Simulation summary

formula & space group & system & measured & functional & remark & result \\
\hline
Lu2Cs3Br9 & #164 & - & - & r2SCAN+rVV10 & - & magnetic moment per atom 0.00 μB/atom \\
Fe2CuNaS4 & #2 & - & - & r2SCAN & - & V/N 19.8 Å^3/atom \\
TcVCl6 & #2 & - & - & r2SCAN+U+rVV10 & - & magnetic moment per atom 0.75 μB/atom \\
beta-Pb3(PO4)2 & R-3m & - & Pb3(PO4)2 (low-temperature monoclinic, C2/c): density 7.43 g/cm³ (single crystal, X-ray density) & r2SCAN & - & volumetric mass density 7.62 g/cm3; formation energy ΔEcp relative to the most competing phases 15 meV/atom; E_coh 4.97 eV per atom \\
CaTlI3 & #63 & - & - & r2SCAN with spin-orbit coupling & - & VBM spin splitting (r2SCAN) 0.000 meV; Rashba parameter at the VBM (r2SCAN) 0.00 eV Å; r2SCAN spin splitting at the conduction band minimum 0.000 meV; CBM Rashba splitting parameter calculated with r²SCAN 0.00 eV Å; valley splitting at the valence band maximum (r2SCAN) 0.000 meV \\
NaBaFeRhO6 & R3 & - & - & r2SCAN+U & the magnetic order is undecided & largest site-resolved magnetic moment 3.87 Bohr magnetons; saturation magnetization 0.00 T \\
FeVB & #189 & NM calculation & - & PBE & - & volumetric mass density 6.87 g/cm3; E_coh 6.08 eV per atom; DOS(EF) 0.98 per eV per atom \\
Rb2LiAlF6 & R3 & - & - & HSE06 & - & calculated minimum direct band gap 8.48 eV \\
Fe3Cl8 & C2 & - & - & r2SCAN & - & magnetic moment per atom 0.55 μB/atom \\
GaIr3Se5 & Pmn21 & - & - & HSE06 & - & calculated minimum direct band gap 0.76 eV \\
Na2HgCl4 & Cmmm & - & - & HSE06 & - & calculated minimum direct band gap 3.75 eV \\
NpScF8 & #89 & - & - & r2SCAN & - & volumetric mass density 6.15 g/cm3; formation energy ΔEcp relative to the most competing phases 87 meV/atom; E_coh 5.31 eV per atom \\
Co11Li21O32 & #5 & - & - & r2SCAN+U & - & magnetic moment per atom 0.00 μB/atom \\
InPb2CsO6 & #12 & - & - & r2SCAN+rVV10 & - & B0 48 GPa \\
Y3BiO4Br4 & P4mm & - & - & r2SCAN+rVV10 & - & volumetric mass density 5.87 g/cm3; E_coh 5.51 eV per atom \\
InIrTaLi & #216 & - & - & r2SCAN & - & magnetic moment per atom 0.00 μB/atom \\
AgLiO & #139 & - & - & PBE & - & volumetric mass density 5.29 g/cm3; formation energy ΔEcp relative to the most competing phases 3 meV/atom; E_coh 3.45 eV per atom \\
KLiSi2O5 & P21 & - & - & r2SCAN+rVV10 & - & B0 47 GPa \\
TlSbO2 & #15 & - & - & vdW-DF-cx & - & volumetric mass density 7.44 g/cm3; formation energy ΔEcp relative to the most competing phases -14 meV/atom \\
zinc cyanamide & #122 & - & - & r2SCAN & - & ΔEf -0.15 eV per atom \\
thallium monosulfide & #64 & - & TlS (I4/mcm): band gap 0.94 eV (thermal gap from electrical transport) & HSE06 & - & calculated VBM–CBM gap 0.95 eV \\
AgAuS & Pbcm & - & - & PBEsol & - & ΔEf -0.03 eV per atom \\
VK6SbTe3 & #186 & - & - & r2SCAN & the magnetic order is undecided & magnetic moment per atom 0.18 μB/atom \\
γ-copper iodide & - & - & electronic permittivity 5.5 (zincblende) & r2SCAN & - & clamped-ion permittivity ε∞ computed with the r2SCAN functional 5.76 \\
Bi2ZnK2 & #72 & - & - & HSE06 & - & calculated minimum direct band gap 0.52 eV \\
AgTlF6 & #84 & - & - & r2SCAN & - & V/N 18.1 Å^3/atom \\
Ni20AlB14 & Fm-3m & - & - & r2SCAN & - & volumetric mass density 7.59 g/cm3; E_coh 5.52 eV per atom; DOS(EF) 0.62 per eV per atom \\
calcium orthovanadate & #166 & - & Ca3V2O8 (R3c): density 3.177 g/cm³ (X-ray density) & r2SCAN & - & volumetric mass density 3.51 g/cm3; formation energy ΔEcp relative to the most competing phases 2 meV/atom; E_coh 6.02 eV per atom \\
SeCl4SO3 & #143 & - & - & r2SCAN+D4 & - & volumetric mass density 2.12 g/cm3; formation energy ΔEcp relative to the most competing phases 42 meV/atom \\
Pt5Sc2Pa2Lu & #11 & - & - & r2SCAN & - & ΔEf -1.23 eV per atom \\
Li2AgBi & F-43m & compare: mixture & volume 19.10 Å³/atom (diffraction) & PBEsol & - & V0 (PBEsol) 19.02 Å^3/atom; E_f (PBEsol) -0.378 eV per atom \\
ordered CaSe0.25S0.75 & #221 & - & - & r2SCAN+rVV10 & - & magnetic moment per atom 0.00 μB/atom \\